compound; symmetry; system; method; remark; result; measured
Al1 N3 Y2; No. 12; -; DFT-r2SCAN; -; formation energy from the elements -1.5 eV atom⁻¹; -
Hf1 O6 Pb2 Ti1; No. 99; (001) biaxial strain, ε = -1%; SCAN; -; mean atomic volume 13 A^3/atom; -
Mo1 Si2 Ti1; No. 187; -; PW91; -; mean atomic volume 15 A^3/atom; -
Mg1 O8 W2 Zn1; No. 3; (001) biaxial strain, ε = +1%; PET-OMAD-S (machine-learned potential); -; mean atomic volume 11 A^3/atom; -
K6 O7 Si2; No. 14; under 8 GPa pressure; DFT-r2SCAN; -; mean atomic volume 15 A^3/atom; K6 O7 Si2 (P21/c) at ambient pressure: volume 17.05 Å³/atom (diffraction)
BaHf2W2S6; P4/mmm; -; rSCAN; doubtful: it includes the strain energy of another functional's geometry; formation energy from the elements -1.2 eV atom⁻¹; -
Al3 B3 N8 Sc2; No. 6; -; DFT (LDA); -; calculated smallest valence-to-conduction band gap at the same k-point 2.094 eV; -
Al1 H2 Sc1 Te2; No. 25; under 8 GPa pressure; DFT-PBEsol; -; D(E) averaged from about 0.2 eV below to about 0.2 eV above EF 0.171 states/eV per atom; -
Al3 N1 P2; No. 156; (0001) biaxial strain, ε = +3%; B3LYP; -; calculated smallest valence-to-conduction band gap at the same k-point 1.578 eV; -
WMoS4; -; sheet, -0.5% biaxial strain in its plane; GFN1-xTB (tight binding); without LO-TO splitting; highest-frequency Γ mode without LO–TO splitting 436 cm^-1; -
Mo1 O12 W3; No. 107; (001) biaxial strain, ε = -2.4%; SevenNet-l3i5 (machine-learned potential); -; mean atomic volume 14 A^3/atom; -
α-quartz SiO₂; -; -; DFT-r2SCAN; -; bulk modulus B0 38 GPa; bulk modulus 37 GPa (α-quartz)
Gd1 Ru3; No. 221; -; PBEsol+U; -; total magnetic moment per atom 1.6 μ_B/atom; -
C1 Ti1; No. 186; -; DFT (LDA); -; mean atomic volume 11 A^3/atom; C1 Ti1 (Fm-3m): volume 10.13 Å³/atom (diffraction)
Co4 Ir1 Si10; No. 139; -; DFT-PBE; -; D(E) averaged from about 0.4 eV below to about 0.4 eV above EF 0.360 states/eV per atom; -
Cd1 Hg1 I4; No. 115; -; r2SCANh; -; calculated smallest valence-to-conduction band gap at the same k-point 2.439 eV; -
Mo1 S2; -; two-dimensional crystal, isotropic in-plane strain of +4.5%; revTPSS; -; min. optical phonon freq. at Γ (imag. as negative) 267.1 cm^-1; -
Al2 Co1 Ru1; No. 139; +2% axial strain in the [100] direction; DFT-PBEsol; -; mean atomic volume 12 A^3/atom; -
Ge1 N4 Si2; No. 160; -2.4% axial strain in the [11̄00] direction; DFT-PBE; -; uniaxial normal stress (compression negative) -12.94 GPa; -
Bi1 Li1; No. 123; -; r2SCAN+SOC; -; mean Fermi velocity ⟨vF⟩ 10.79 10⁵ m/s; -
SnPtSe4; -; sheet, +1.2% uniaxial strain in its plane, at right angles to a shortest lattice vector; PBE0@PBE; -; E_vac − E_CBM 4.3 eV; -
Hf2W; Fmmm; -; MACE-MPA-0 (machine-learned potential); -; formation energy from the elements 0.1 eV atom⁻¹; -
Pt1 S4 Zr1; No. 10; (100) biaxial strain, ε = -4.5%; PBE0@PBE; -; calculated smallest valence-to-conduction band gap at the same k-point 2.045 eV; -
Te3 Tl5; No. 140; -; DFT-PBEsol; -; D(E) averaged from about 0.4 eV below to about 0.4 eV above EF 0.322 states/eV per atom; -
Si4 Ta1 W1; No. 65; -; DFT-r2SCAN; -; D(E) averaged from about 0.2 eV below to about 0.2 eV above EF 0.224 states/eV per atom; -
1T-SnSe2; P-3m1; +1.5% uniaxial strain along [1-100]; MACE-MPA-0+D3(BJ) (machine-learned potential); -; min. optical phonon freq. at Γ (imag. as negative) 115.9 cm^-1; -
H1 Li1 O1; No. 129; -0.75% axial strain in the [100] direction; PBE+D3(BJ); -; "lattice constant c 4.078 angstrom; mass density 1.597 g/cc; average nearest-neighbor distance ⟨dNN⟩ 1.293 angstrom; shortest H nearest-neighbour distance 0.969 angstrom; longest center-to-vertex distance in the H coordination polyhedron 0.969 angstrom; average strain perpendicular to the loading direction 0.222 %"; unstrained H1 Li1 O1 (P4/nmm): a = 3.553, c = 4.348 Å, density 1.46 g/cm³
fcc Cs; -; -; DFT (LDA); doubtful: it includes the strain energy of another functional's geometry; ΔE vs. BCC 0.63 meV per atom; -
rock-salt BN; -; -; r2SCAN+rVV10; -; formation energy from the elements 0.5 eV atom⁻¹; BN (hexagonal, P63/mmc): formation enthalpy -254.4 kJ/mol (298 K)
Hf1 Mo3 N4; No. 10; -; DFT-PBEsol; doubtful: it includes the strain energy of another functional's geometry; formation energy from the elements -0.9 eV atom⁻¹; -
Pt3Au; Pm-3m; -; PET-OMat-S (machine-learned potential); -; formation energy from the elements 0.1 eV atom⁻¹; -
Mn1 Te2 Zn1; No. 8; (010)-plane biaxial strain: +1.5%, cell clamped out of plane; DFT (LDA); -; total magnetic moment per atom 0.0 μ_B/atom; -